{"formula": "orthorhombic HgZn4S3Se2(100)", "sg": "Imm2, no. 44", "case": "slab thickness = 7.9 Å", "xc": "HSE06", "E_vac − E_VBM [eV]": 6.31}
{"formula": "tetragonal MnAu2Al", "sg": "P4/mmm, no. 123", "case": "neutral Mn vacancy, 32-atom supercell, referenced to the pure elements", "xc": "HSE06", "remark": "not the ground state; doubtful: it includes the strain energy of another functional's geometry", "formation enthalpy [eV]": 0.81}
{"formula": "tetragonal TaNb9(110)", "sg": "P4/mmm, no. 123", "case": "slab thickness = 9.2 Å", "xc": "r2SCAN", "D(E) averaged from about 0.2 eV below to about 0.2 eV above EF [states/eV per atom]": 1.274}
{"formula": "trigonal Mn2SnF6", "sg": "P-31m, no. 162", "xc": "HSE06", "E_f [eV per atom]": -2.65}
{"formula": "tetragonal Ca2PtPd3Al4", "sg": "P-4m2, no. 115", "case": "neutral Pt-on-Pd antisite (5-fold site), cell size N_atoms = 30", "xc": "r2SCAN", "D(E) averaged from about 0.4 eV below to about 0.4 eV above EF [states/eV per atom]": 0.452}
{"formula": "monoclinic BaAu2SnSe2S2", "sg": "C2, no. 5", "xc": "r2SCAN", "E_f [eV per atom]": -0.86}
{"formula": "tetragonal Sc5In2Al(100)", "sg": "I4/mmm, no. 139", "case": "slab thickness = 6.7 Å", "xc": "LDA", "remark": "doubtful: it includes the strain energy of another functional's geometry", "γ_surf [J m⁻²]": 1.38}
{"formula": "cubic VRh3", "sg": "Pm-3m, no. 221", "case": "Zr incorporated on the vanadium sublattice, 1/8 substitution", "xc": "r2SCAN", "substitutional energy [eV]": -1.21}
{"formula": "rhombohedral Ca2AuO2Br", "sg": "R-3m, no. 166", "case": "neutral interstitial H, cell size N_atoms = 24", "xc": "HSE06", "remark": "doubtful: a missing or small moment may come from starting with too little spin, or none", "calculated maximum gap around the Fermi energy [eV]": 1.641, "calculated occupied-unoccupied gap [eV]": 0.000, "total spin moment per cell [μ_B]": 0.000, "highest spin moment of any atom [μ_B]": 0.000}
{"formula": "monoclinic YCuSe2", "sg": "P21/c, no. 14", "case": "Hf incorporated on the Y sublattice, 1/8 substitution", "xc": "vdW-DF-C09", "remark": "doubtful: it includes the strain energy of another functional's geometry", "substitutional energy [eV]": 2.76}
{"formula": "ZrTiAg", "sg": "P4/nmm", "case": "(001) surface, 9.3 Å film", "xc": "r²SCAN+D3(BJ)-ATM", "work function Φ [eV]": 4.19}
{"formula": "SrZn2Al5", "sg": "Immm", "case": "Cd substituting for Al (7-fold site), 1 in 20", "xc": "HSE06", "D(E) averaged from about 0.4 eV below to about 0.4 eV above EF [states/eV per atom]": 0.221}
{"formula": "orthorhombic Y5Ni2As", "sg": "Fmmm, no. 69", "case": "neutral Y self-interstitial, 32-atom supercell, referenced to the pure elements", "xc": "HSE06", "remark": "doubtful: it includes the strain energy of another functional's geometry", "formation enthalpy [eV]": 3.61}
{"formula": "triclinic ZnIn2SSe3", "sg": "P1, no. 1", "xc": "HSE06", "calculated maximum gap around the Fermi energy [eV]": 2.059, "calculated occupied-unoccupied gap [eV]": 2.059}
{"formula": "tetragonal Ra2TeF2(100)", "sg": "I4/mmm, no. 139", "case": "slab thickness = 8.9 Å", "xc": "HLE16", "conduction band minimum below the vacuum level [eV]": 1.81}
{"formula": "orthorhombic silicon dioxide (SiO2)", "sg": "Ama2, no. 40", "case": "H incorporated on the O sublattice (site 1 of 3), 1/32 substitution", "xc": "r²SCAN+rVV10", "substitutional energy [eV]": 7.19}
{"formula": "monoclinic LiTlZnSe2(010)", "sg": "C2/m, no. 12", "case": "slab thickness = 8.3 Å", "xc": "LDA", "remark": "doubtful: it includes the strain energy of another functional's geometry", "γ_surf [J m⁻²]": 0.47}
{"formula": "Cr3Si-type triniobium aluminide", "xc": "PBEsol+DMFT", "largest screened d-shell local moment in the paramagnetic phase [μ_B]": 0.181, "maximum equal-time d-shell moment [μ_B]": 1.744}
{"formula": "monoclinic PtPd5(010)", "sg": "C2/m, no. 12", "case": "slab thickness = 4.1 Å", "xc": "r²SCAN+SOC", "work function Φ [eV]": 4.61}
{"formula": "orthorhombic CuSn4", "sg": "Ccce, no. 68", "xc": "r2SCAN", "volume per atom [Å³/atom]": 24.0}
{"formula": "CdZn4O5", "sg": "I-4", "case": "(100) surface, 11.0 Å film", "xc": "HSE06", "γ_surf [J m⁻²]": 1.45}
{"formula": "wolframite-type gallium orthotantalate", "case": "Pd incorporated on the Ta sublattice, 1/4 substitution", "xc": "HSE06", "calculated maximum gap around the Fermi energy [eV]": 1.976, "calculated occupied-unoccupied gap [eV]": 0.688, "total spin moment per cell [μ_B]": 1, "highest spin moment of any atom [μ_B]": 0.306, "observed": "undoped GaTaO4 (P2/c): band gap = 4.61 eV (powder, diffuse reflectance)"}
{"formula": "monoclinic MgTi5N6", "sg": "C2/m, no. 12", "xc": "PBEsol", "volume per atom [Å³/atom]": 9.3}
{"formula": "rhombohedral ScCuO2", "xc": "HSE06", "calculated maximum gap around the Fermi energy [eV]": 3.627, "calculated occupied-unoccupied gap [eV]": 3.627, "observed": "optical gap = 3.88 eV (3-layer polytype, powder, UV-vis absorption spectra)"}
{"formula": "Sc5In3N8", "sg": "P2/m", "xc": "HSE06", "calculated maximum gap around the Fermi energy [eV]": 1.988, "calculated occupied-unoccupied gap [eV]": 1.988}
{"formula": "scandium monogermanide (ScGe)", "case": "(001) film, roughly 10 Å in thickness, outermost Sc sites occupied by Zr", "xc": "LDA", "work function Φ [eV]": 3.78}
{"formula": "TaRhNiZn", "sg": "I-4m2", "case": "Nb substituting for Ta, 1 in 8", "xc": "PBEsol", "remark": "doubtful: the average over energy may be far from the value at the Fermi level itself, and can even change the other way", "D(E) averaged from about 0.4 eV below to about 0.4 eV above EF [states/eV per atom]": 0.567}
{"formula": "orthorhombic Ba2MnTe3", "sg": "Pnma, no. 62", "case": "Sb incorporated on the Te sublattice (site 3 of 3), 1/24 substitution", "xc": "r2SCAN", "remark": "not the ground state", "cell length a [angstrom]": 9.797, "cell parameter along the b axis [angstrom]": 4.787, "unit-cell parameter c [angstrom]": 19.06, "average nearest-neighbor distance at the doped site [angstrom]": 2.653, "relative change in volume per atom [%]": -0.104}
{"formula": "MnNiZn6", "sg": "P4/mmm", "case": "neutral Mn vacancy, 32-atom cell, from the pure elements", "xc": "r2SCAN", "formation enthalpy [eV]": 0.62}
{"formula": "tetragonal YPdZnGe2", "sg": "I-4m2, no. 119", "case": "neutral Zn-on-Pd antisite, 25-atom supercell, referenced to the pure elements", "xc": "r2SCAN", "formation enthalpy [eV]": 1.55}
{"formula": "tetragonal CrPtPd6", "sg": "P4/mmm, no. 123", "case": "neutral Pd vacancy (site 1 of 2), cell size N_atoms = 32", "xc": "PBEsol", "D(E) averaged from about 0.4 eV below to about 0.4 eV above EF [states/eV per atom]": 1.341, "spin polarization P close to the Fermi level [%]": 29.33, "highest spin moment of any atom [μ_B]": 2.865}
{"formula": "trigonal TaTi2SiC4(11-20)", "sg": "P3m1, no. 156", "case": "slab thickness = 6.5 Å", "xc": "r2SCAN", "mean nearest-neighbour distance [angstrom]": 1.924, "height difference between the highest and lowest nuclei in the film [angstrom]": 5.077, "shortest interatomic distance [angstrom]": 1.786}